Simulation summary

At the PW91+SOC level, K<sub>2</sub>PtC<sub>2</sub> [P-3m1, no. 164] (+3% [11-20] uniaxial strain) shows a theoretical minimum direct band gap of 0.680 eV.
According to MACE-MPA-0 (machine-learned potential), BaSrZrRuO<sub>6</sub> [Pmmm, no. 47] has a wavenumber of the lowest-lying optical phonon at the Brillouin zone centre (negative if imaginary) of 31.83 cm^-1.
At the DFT-PBEsol level, ordered Sn<sub>0.25</sub>Ge<sub>0.75</sub> [P-3m1, no. 164] (-0.8% (0001) biaxial strain) shows a (0001) out-of-plane strain of 0.390 %.
In experiments on La2CuO4 (Cmce), the volume is 13.63 Å³/atom (diffraction). At the DFT-PBEsol level, T′-lanthanum cuprate shows a volume of 14.0 Å3/atom.
At the DFT-PBE level, TiCoPtCu [Pmmm, no. 47] shows a Fermi velocity averaged over the Fermi surface of 3.320 10⁵ m/s.
Measurements on unstrained AgCrS2 (R3m) find an ordered moment of 2.66 μB (for Cr, 1.5 K, neutron powder diffraction). According to AM05, silver chromium disulfide (AgCrS<sub>2</sub>) [C2/m, no. 12] (-1.2% (001) biaxial strain) has a highest spin moment of any atom of 2.502 μ_B.
At the DFT-PBE level, a freestanding sheet of PbSiAs<sub>2</sub> shows an average in-plane Young's modulus of the sheet of 60.13 N/m.
At the DFT-PBE level, YIn<sub>3</sub>O<sub>6</sub> [R3, no. 146] shows a conduction-band effective mass of 0.26 m_0.
At the DFT-PBEsol level, SbNbO<sub>4</sub> [Pnna, no. 52] shows an energy relative to the P21/c phase of -30.83 meV atom⁻¹.
According to DFT-PBEsol, ordered K<sub>0.4</sub>Na<sub>0.6</sub>Cl [I4/mmm, no. 139] has a ΔE<sub>f</sub> of -1.88 eV/atom.
At the PET-OMAD-S (machine-learned potential) level, V<sub>6</sub>SiAs [Pm-3, no. 200] shows a ΔE<sub>f</sub> of -0.51 eV/atom.
According to DFT-PBEsol, YScAlN<sub>3</sub> [C2/m, no. 12] (remark: doubtful: the gap is so narrow that the bands may be inverted) has a hole effective mass m<sub>h</sub>* harmonically averaged over directions of 0.395 m_0.
According to PET-MAD-S 1.6 (machine-learned potential), Ni<sub>2</sub>AsBi [P-6m2, no. 187] (-0.75% (0001) biaxial strain) has a volume of 16.6 Å3/atom.
At the DFT-PBE level, Heusler AlTaRu<sub>2</sub> [Fm-3m, no. 225] shows a compression modulus of 243 GPa.
At the MACE-MPA-0 (machine-learned potential) level, Sn<sub>4</sub>S<sub>2</sub>SeTe [C2/m, no. 12] shows a volume of 27.6 Å3/atom.
At the DFT-PBE level, CoAg [Pmma, no. 51] shows a net magnetization of 0.87 Bohr magnetons per atom.
According to DFT-PBE, ordered Sc<sub>0.75</sub>In<sub>0.25</sub>N [C2/m, no. 12] (-1% (001) biaxial strain) has a conduction-band effective mass of 0.45 m_0.
According to MACE-MPA-0 (machine-learned potential), Zn<sub>2</sub>GaIn<sub>3</sub>O<sub>8</sub> [R-3m, no. 166] (remark: without LO-TO splitting) has a top zone-centre optical mode of 579 cm^-1.
According to DFT-PBE, Cs2PtC2 [P-3m1] (+4.5% uniaxial strain along [0001], other dimensions held) has a strain energy E<sub>s</sub> of 40.41 meV atom⁻¹ and an applied uniaxial stress (σ > 0 for tension) of 8.744 GPa.
According to PBEsol0, GaAl<sub>2</sub>P<sub>3</sub> [P3m1, no. 156] has a theoretical VBM–CBM gap of 2.91 eV.
According to DFT-PBE, germanium(IV) sulfide (GeS<sub>2</sub>) [Pa-3, no. 205] (cell parameters taken from SnS<sub>2</sub>) (remark: without LO-TO splitting) has a top zone-centre optical mode of 183 cm^-1.
According to LAK, gallium antimonide (GaSb) [I-4m2, no. 119] (-2.25% [110] uniaxial strain) (remark: doubtful) has a strain energy E<sub>s</sub> of 2.930 meV atom⁻¹.
At the DFT-r2SCAN level, Hf3Al3C5 [P63/mmc] (+1% biaxial strain in the (0001) plane) shows a (0001) out-of-plane strain of -0.473 %.
At the DFT (LDA) level, B2 ScAl [Pm-3m, no. 221] shows an electronic DOS in a window of about ±0.2 eV centered on the Fermi energy of 0.386 states/eV per atom, a G<sub>VRH</sub> of 46.06 GPa, an E<sub>VRH</sub> of 117.5 GPa, a C11 of 104.3 GPa, a C12 of 78.27 GPa and a C44 of 99.49 GPa.
At the DFT-PBE level, Ni3Al4 [C2/m] (-1% uniaxial strain along [001]) shows an electronic DOS in a window of about ±0.2 eV centered on the Fermi energy of 0.507 states/eV per atom, a strain energy E<sub>s</sub> of 0.196 meV atom⁻¹ and an applied uniaxial stress (σ > 0 for tension) of -0.457 GPa.
According to DFT (LDA), NbWS<sub>4</sub> [P-6m2, no. 187] (remark: doubtful: it includes the strain energy of another functional's geometry) has a ΔE<sub>f</sub> of -1.13 eV/atom.
At the PBE+D3(BJ) level, TaWS<sub>2</sub>Se<sub>2</sub> [P3m1, no. 156] (+3% (0001) biaxial strain) shows a (0001) out-of-plane strain of -0.819 %.
According to DFT-PBEsol, TaZrN<sub>2</sub> [P-6m2, no. 187] has an electronic DOS in a window of about ±0.2 eV centered on the Fermi energy of 0.361 states/eV per atom, a G<sub>VRH</sub> of 174.1 GPa, an E<sub>VRH</sub> of 439.9 GPa, a C11 of 563.6 GPa, a C12 of 188.3 GPa and a C13 of 172.4 GPa.
At the DFT-PBEsol level, ordered Hf<sub>0.5</sub>Zr<sub>0.5</sub>O<sub>2</sub> [Pmmn, no. 59] shows an a-axis length of 3.569 Å, a length of lattice vector b of 3.569 Å, a lattice constant c of 10.31 Å, a crystal density of 8.440 g/cm³, an average distance from each atom to its closest neighbor of 2.067 Å and a d<sub>min</sub>(Zr–any atom) of 2.072 Å.
According to DFT-PBE, ordered FeS<sub>0.5</sub>Se<sub>0.5</sub> [P-6m2, no. 187] (remark: without LO-TO splitting) has a top zone-centre optical mode of 314 cm^-1.
According to DFT-PBE, Hf3SiNb2N6 [P-3m1] (+1.5% uniaxial strain along [11-20]) has an electronic DOS in a window of about ±0.4 eV centered on the Fermi energy of 0.335 states/eV per atom.
At the revPBE level, ordered Zr<sub>0.5</sub>Ti<sub>0.5</sub>S<sub>2</sub> [P2<sub>1</sub>2<sub>1</sub>2, no. 18] (remark: doubtful: it includes the strain energy of another functional's geometry) shows a ΔE<sub>f</sub> of -1.21 eV/atom.